Benchmark for LiTl3Mo2O8 (P63mc)

Volume. Calculations give 17.61 Å³/atom with r2SCAN and 18.27 Å³/atom with HSE06. Experiment gives 17.64 Å³/atom (298 K, diffraction).